Simulation summary

At the r2SCAN meta-GGA level, Sc5Nb (Cmmm) shows an ε′(633 nm) of -4.1 and an imaginary part of the dielectric function at 633 nm of 15.

At the r2SCAN+rVV10 shifted to the HSE06 gap level, monoclinic CsBaNbSe4 (P21/m) shows a n_∞ of 2.34, a clamped-ion dielectric permittivity ε(∞) of 5.47, a n(589 nm) of 2.56, a long-wavelength Δn of 0.105, a birefringence at 589 nm of 0.156 and a photon energy at which the direct absorption coefficient reaches 1 μm⁻¹ of 2.71 eV.

At the r2SCAN meta-GGA level, CsBa2Mn2H11 (I4/mmm) shows a volume per atom of 15.8 Å^3/atom.

At the r2SCAN meta-GGA level, orthorhombic ScAsSe (Pnma) shows a C44 of 53.7 GPa, a C55 of 47.5 GPa and a C66 of 76.8 GPa.

At the r2SCAN meta-GGA level, tetragonal Pd4PtAu3 (I4/mmm) shows a plasma energy ħω_p of 5.53 eV, a root-mean-square Fermi velocity of 5.13 ×10⁵ m/s, a λ × ρ_0 of 10.8 ×10⁻¹⁶ Ω m², an ω_p,min of 5.27 eV, a maximum plasma frequency of 5.66 eV and a resistivity scaling figure of merit ρλ for the best axis of 10.1 ×10⁻¹⁶ Ω m².

According to r2SCAN+rVV10, orthorhombic ZnInSnSe4 (Imma) has an enthalpy of formation of -0.57 eV atom⁻¹.

As measured, Ba4Nd4Zn3PtO15 (P63mc) has a volume of 15.08 Å³/atom (diffraction). According to r2SCAN meta-GGA, hexagonal Ba4Nd4Zn3PtO15 (P63mc) has a volume per atom of 15.1 Å^3/atom.

At the r2SCAN meta-GGA level, rhombohedral AgHf4S8 (R-3m) shows an ε″ (interband, 0.5 eV) of 0.63, an ε″ (interband, 0.75 eV) of 0.24, an ε″ (interband, 1 eV) of 0.07, an ε″ (interband, 1.25 eV) of 0.07, an ε″ (interband, 1.5 eV) of 0.12 and an ε″ (interband, 2 eV) of 0.29.